{"formula": "Nb5Ga3", "sg": "I4/mcm, no. 140", "xc": "r²SCAN", "transport spin polarization (negative if minority spins dominate) [%]": 0.0, "ωp,min over all directions [eV]": 1.92, "maximum plasma frequency over all directions [eV]": 3.74, "product of bulk resistivity and electron mean free path [10⁻¹⁶ Ω m²]": 23.4, "best-axis resistivity scaling figure of merit ρ0 × λ [10⁻¹⁶ Ω m²]": 14.0, "resistivity–mean free path product along the least favorable axis [10⁻¹⁶ Ω m²]": 35.3}
{"formula": "Zr3Fe8Cd", "sg": "R3m, no. 160", "xc": "r²SCAN", "average volume per atom [Å3/atom]": 15}
{"formula": "KLiZn2As2", "sg": "P-3m1, no. 164", "xc": "r²SCAN", "ρ [g/cm3]": 4.30, "energy relative to competing phases [meV/atom]": 36, "cohesive energy (E_coh) [eV atom⁻¹]": 2.43}
{"formula": "Rb2LiGdCl6", "sg": "Fm-3m, no. 225", "xc": "r2SCAN+rVV10", "remark": "the magnetic order is undecided", "largest site-resolved magnetic moment [μB]": 6.94, "saturation magnetization [T]": 0.30, "energy advantage of parallel spin alignment over the best alternative arrangement [meV per magnetic atom]": 0.0}
{"formula": "La4Bi2S9", "sg": "Pnma, no. 62", "xc": "HSE", "theoretical energy band gap [eV]": 1.7}
{"formula": "Te3O7", "sg": "P-1, no. 2", "xc": "r2SCAN+rVV10", "remark": "without LO-TO splitting", "highest optical phonon frequency at Γ [cm-1]": 822}
{"formula": "C16 Zr2Rh", "xc": "GGA-PBEsol", "ρ(300 K) [uOhm cm]": 122}
{"formula": "KBa2SbO", "sg": "P4/mmm, no. 123", "xc": "PBEsol, Reuss's bound at 300 K", "BR (300 K, PBEsol) [GPa]": 37}
{"formula": "vanadyl hydroxide", "sg": "Ima2, no. 46", "xc": "r2SCAN+rVV10", "magnetic moment per atom [Bohr magnetons per atom]": 0.0}
{"formula": "KNa2NO3", "sg": "Pmm2, no. 25", "xc": "a learned potential, on a structure that the potential relaxed and DFT didn't", "V_MLIP (MLIP-relaxed geometry, not DFT-relaxed) [Å3/atom]": 15.22, "MLFF formation energy E_form of the MLFF-optimised structure without DFT re-optimisation [eV atom⁻¹]": -1.108, "machine-learned force field energy above the hull of competing phases (MLFF-optimised geometry, not optimised by DFT) [meV/atom]": 89}
{"formula": "K2SeBr6", "sg": "Fm-3m", "xc": "r²SCAN", "ρ [g/cm3]": 3.65, "energy relative to competing phases [meV/atom]": 7, "cohesive energy (E_coh) [eV atom⁻¹]": 2.36}
{"formula": "ScIr2Al", "sg": "Fm-3m, no. 225", "case": "wavelength: 633, thickness: 10", "xc": "GGA-PBEsol", "smallest principal value of ħω_p [eV]": 1.81, "median-to-maximum ratio of the plasma frequencies along the three principal axes": 1, "optical reflectance for 633 nm light [%]": 65, "−Re(ε)/Im(ε) at a wavelength of 633 nm": 0.34, "L*": 80, "red–green coordinate a*": 0.00}
{"formula": "TiNbC", "sg": "R3m, no. 160", "xc": "r²SCAN", "ρ [g/cm3]": 6.19, "energy relative to competing phases [meV/atom]": 84, "cohesive energy (E_coh) [eV atom⁻¹]": 6.86, "density of states at the Fermi level [per eV per atom]": 0.68}
{"formula": "NaMn2AuP2", "sg": "I4mm, no. 107", "xc": "r2SCAN+rVV10", "average volume per atom [Å3/atom]": 20}
{"formula": "LaYAg2", "sg": "P4/mmm", "xc": "r²SCAN", "average volume per atom [Å3/atom]": 26}
{"formula": "BaMg9Ge2", "sg": "P6/mmm, no. 191", "xc": "r²SCAN", "ρ [g/cm3]": 2.75, "cohesive energy (E_coh) [eV atom⁻¹]": 2.23, "density of states at the Fermi level [per eV per atom]": 0.302}
{"formula": "Nb2CuZn3", "sg": "R-3m, no. 166", "xc": "r²SCAN", "ΔEf [eV atom⁻¹]": -0.2}
{"formula": "chromium triiodide", "sg": "P6_3/mcm, no. 193", "xc": "r2SCAN+rVV10", "hole effective mass in the heaviest direction [m_e]": 1.28, "splitting between the top two valence bands at the VBM [eV]": 0.28, "minimum energy separation to the next conduction band for states near the CBM [eV]": 0.00, "minimum VB1–VB2 splitting over states near the VBM [eV]": 0.00}
{"formula": "Be2VN3", "sg": "Cmc2_1, no. 36", "xc": "r²SCAN", "theoretical minimum vertical gap between the valence and conduction bands [eV]": 2.10}
{"formula": "Cs3CdBr5", "sg": "I4/mcm, no. 140", "xc": "r2SCAN+rVV10", "average volume per atom [Å3/atom]": 39, "experiment": "volume 40.29 Å³/atom (diffraction)"}
{"formula": "NaAlS2", "sg": "I4/mcm, no. 140", "xc": "r²SCAN", "magnetic moment per atom [Bohr magnetons per atom]": 0.0}
{"formula": "LiCdSb", "sg": "P6_3mc, no. 186", "xc": "r2SCAN+rVV10", "ΔEf [eV atom⁻¹]": -0.4}
{"formula": "YIr2", "sg": "P6_3/mmc, no. 194", "case": "wavelength: 633, thickness: 10", "xc": "r²SCAN", "smallest principal value of ħω_p [eV]": 1.51, "optical reflectance for 633 nm light [%]": 63, "−Re(ε)/Im(ε) at a wavelength of 633 nm": 0.01, "L*": 83, "red–green coordinate a*": 0.00, "b* value": 3}
{"formula": "Rb2UTiO6", "sg": "R3m, no. 160", "xc": "r2SCANh", "theoretical minimum vertical gap between the valence and conduction bands [eV]": 3.10, "theoretical Eg (with SOC) [eV]": 2.72, "ρ [g/cm3]": 6.64}
{"formula": "Sr3Tl13", "sg": "Im-3m, no. 229", "xc": "GGA-PBEsol", "ρ [g/cm3]": 10.48, "density of states at the Fermi level [per eV per atom]": 0.53}
{"formula": "BiSbF6", "sg": "Pm", "xc": "r²SCAN", "ρ [g/cm3]": 5.99, "energy relative to competing phases [meV/atom]": 27, "cohesive energy (E_coh) [eV atom⁻¹]": 3.78}
{"formula": "brownmillerite dicalcium aluminate", "xc": "r²SCAN", "average volume per atom [Å3/atom]": 11}
{"formula": "Mn2As", "sg": "P4/nmm", "xc": "r²SCAN", "ΔEf [eV atom⁻¹]": -0.4}
{"formula": "CaNbVO6", "sg": "Cm, no. 8", "xc": "r²SCAN", "clamped-ion dielectric permittivity ε(∞)": 4.45}
{"formula": "Cs2PoSeS", "sg": "Imm2, no. 44", "xc": "GGA-PBEsol", "clamped-ion dielectric permittivity ε(∞)": 6.83, "lowest Γ-point optical vibrational wavenumber [cm-1]": 34, "maximum zone-center phonon frequency with LO-TO splitting [cm-1]": 242, "mean polar phonon frequency [cm-1]": 80}
{"formula": "Li2BeSiS4", "sg": "I-4, no. 82", "xc": "r²SCAN", "inverse absorption coefficient α⁻¹ at 30.4 nm from time-dependent density functional theory [nm]": 363.9, "inverse absorption coefficient α⁻¹ at 58.4 nm from time-dependent density functional theory [nm]": 20.1, "TD-DFT reflectivity R at λ = 30.4 nm [%]": 0.21, "TD-DFT reflectivity R at λ = 58.4 nm [%]": 9.8, "attenuation length at λ = 30.4 nm normalized to its value at λ = 58.4 nm": 18.1}
{"formula": "TbScTa2O8", "sg": "C2, no. 5", "xc": "GGA-PBEsol", "highest longitudinal piezoelectric stress constant [C/m²]": 1.01, "largest d33 over all crystal orientations [pC/N]": 8.8, "maximum longitudinal piezoelectric voltage coefficient [mV m/N]": 40.8, "max. piezoelectric shear coefficient d_shear [pC/N]": 22.4, "dh [pC/N]": 1.8, "maximum thickness-extensional electromechanical coupling k_t² [%]": 1.9}